Calculated properties

Compound  Symmetry  System  Theory  Remark  Volume [Å³ per atom]  expt.
Mg$_2$ZnO$_3$  P-3m1  biaxial ε$_∥$ = -2.4%, (0001) plane  rigid-ion Morse (force field)  -  9.1  -
LaBiAl$_2$O$_6$  P4/mmm  -  DFT-LDA  -  10.4  -
CuTa$_2$P$_3$F$_3$  Cm  -  PBE+D3(BJ)  -  16.3  -
PtCdSb$_3$  I4mm  -  rVV10  -  26.0  -
CdGeNAs  P3m1  under an applied pressure of 2 GPa  DFT (PBEsol)  -  18.9  -
HfCl$_4$  P2/c  -  PET-MAD-S 1.6+D3(BJ) (machine-learned potential)  -  27.2  volume 27.35 Å³/atom (diffraction)
Sr$_2$Ti$_2$Sb$_2$OF$_2$  I4/mmm  biaxial ε$_∥$ = +1%, (001) plane  RPBE  -  21.1  -
WRe$_3$STe$_7$  Pm  -  r2SCAN+rVV10  -  24.9  -
ordered SnS$_{1.5}$Se$_{0.5}$  P3m1  biaxial ε$_∥$ = +2%, (0001) plane  PBE+D3(BJ)  -  23.6  -
trigonal Mg$_3$As$_2$  -  biaxial ε$_∥$ = -1%, (10-10) plane  PBE+D3(BJ)  -  20.8  unstrained Mg3As2 (Pn-3m): volume 22.70 Å³/atom (diffraction)
CsPbBrCl$_2$  P4/mmm  [001] axis strained uniaxially by +0.75%  DFT (PBEsol)  -  37.5  -
ordered WS$_{0.5}$Se$_{1.5}$  P3m1  [1-100] axis strained uniaxially by -0.75%  PET-MAD-S 1.6+D3(BJ) (machine-learned potential)  -  19.9  -
GaBi  Pm-3m  -  DFT-LDA  -  23.8  -
ordered AlP$_{0.5}$Sb$_{0.5}$  P4/mmm  -  optB88-vdW  -  21.2  -
trigonal Te  P3121  +2% biaxial strain in the (0001) plane  MACE-MPA-0+D3(BJ) (machine-learned potential)  doubtful: it relaxed to a cell whose proportions differ from the given one's by over 8%  31.0  unstrained Te (P3121): volume 33.94 Å³/atom (diffraction)
Ca2AgSn  Amm2  -2.4% uniaxial strain along [001]  DFT (PBE)  -  28.3  -